DFT results

Q: What does GGA-PBE give for Mn6Au8Zn15 [Fm-3m, no. 225]?
A: The net spin moment is 0.75 μB/atom.

Task: estimate the GGA-PBEsol result for Hf2Ti3N5 [I4/mmm, no. 139].
Answer: volume 10.2 Å³/atom

Task: estimate the SCAN result for Sn2Si2SO7 [Cm, no. 8].
Answer: volume 12.8 Å³/atom

Q: What does MACE-MPA-0+D3(BJ) (machine-learned potential) give for Ga2Al5As7 [C2] (C2 order with 48% unlike pairs)?
A: The Voigt–Reuss–Hill shear modulus is 35.58 GPa and the polycrystalline Young's modulus (Hill) is 93.69 GPa.

Task: estimate the GGA-PBE result for Ti2W2IrCu3 [I4mm, no. 107].
Answer: DOS near EF (about ±0.2 eV) 0.750 states/eV per atom

Q: What does DFT-LDA give for In2Ga2SeTe3 [Fmm2, no. 42] (-1.5% biaxial strain parallel to (001))?
A: The first-shell Ga bond distance (max.) is 2.636 Å and the out-of-plane strain normal to (001) is 1.121 %.

Q: What does PW91 give for ScVPSb [P63mc, no. 186] (at 5 GPa)?
A: The volume is 17.9 Å³/atom.

Q: What does GGA-PBEsol give for Hf2WTi2C5 [R3m, no. 160] (under uniaxial strain of +2.25% in the [1-100] direction)?
A: The DOS near EF (about ±0.2 eV) is 0.247 states/eV per atom, the E(ε) − E(0) is 7.908 meV per atom and the uniaxial stress σ (positive in tension) is 10.39 GPa.

Task: estimate the PET-OMAD-S+D3(BJ) (machine-learned potential) result for BaSc2Si2 [P4mm].
Answer: lowest zone-center optical phonon frequency (negative if imaginary) 69.72 1/cm

Q: What does GGA-PBE give for ZrTaGe2 [Pmm2, no. 25]?
A: The DOS near EF (about ±0.2 eV) is 0.473 states/eV per atom.

Q: What does GGA-PBEsol give for HfTaSi2 [Pmmm, no. 47]?
A: The DOS near EF (about ±0.2 eV) is 0.502 states/eV per atom and the avg. Fermi velocity vF is 5.912 10⁵ m/s.

Q: What does PBE+U give for Cs4Co3ZnF12 [C2]?
A: The net spin moment is 0.45 μB/atom.

Q: What does rev-vdW-DF2 give for In2B3Sb5 [Fmm2] (at 0.5 GPa)?
A: The DOS near EF (about ±0.2 eV) is 0.421 states/eV per atom.

Task: estimate the GGA-PBEsol result for In2Al2P3Sb [Cmm2, no. 35] (chemically ordered, Cmm2).
Answer: volume 24.8 Å³/atom

Task: estimate the GGA-PBEsol result for AgInFe4O8 [F-43m, no. 216] (remark: not the ground state).
Answer: volume 11.5 Å³/atom

Task: estimate the r2SCAN meta-GGA result for PbZrO3 [Pnma, no. 62] (remark: doubtful: it includes the strain energy of another functional's geometry).
Answer: heat of formation -2.78 eV/atom

Task: estimate the DFT-LDA result for AlBP2 [C2/m, no. 12].
Answer: DOS near EF (about ±0.4 eV) 0.086 states/eV per atom

Task: estimate the SevenNet-l3i5 (machine-learned potential) result for ZrTa2NbN4 [Cmmm, no. 65] (at 1.5 GPa).
Answer: volume 11.1 Å³/atom

Task: estimate the r2SCAN meta-GGA result for a two-dimensional (2D) nanosheet of GeSe (both in-plane lattice constants changed by -1.5%).
Answer: ionization potential (IP) 4.01 eV

Q: What does MACE-MPA-0 (machine-learned potential) give for Co5Pt3SiGe3 [P3m1, no. 156]?
A: The volume is 13.3 Å³/atom.

Task: estimate the GGA-PBEsol result for Cs2S [P63/mmc].
Answer: computed E_gap 2.19 eV

Q: What does LAK give for TiCo [P-6m2, no. 187] (remark: doubtful: it includes the strain energy of another functional's geometry)?
A: The heat of formation is 0.32 eV/atom.
Measurements on TiCo (Pm-3m) find a formation enthalpy of -0.428 eV/atom (298 K, direct synthesis calorimetry).

Task: estimate the GGA-PBE result for PtIrAgCu [P3m1, no. 156].
Answer: DOS near EF (about ±0.2 eV) 1.117 states/eV per atom, avg. Fermi velocity vF 3.039 10⁵ m/s, spin polarization near EF 1.38 %, largest on-site spin moment 0.297 μB, direction-averaged Drude plasma frequency 5.144 eV and ħω_p,ab 5.495 eV

Task: estimate the rVV10 result for AuSb2GaTe5 [P-3m1, no. 164] (P-3m1-type order, 33% pairs of dissimilar atoms).
Answer: ρ 6.992 g/cm³, average nearest-neighbor distance ⟨dNN⟩ 3.015 Å, lattice parameter a 4.333 Å and length of lattice vector c 33.55 Å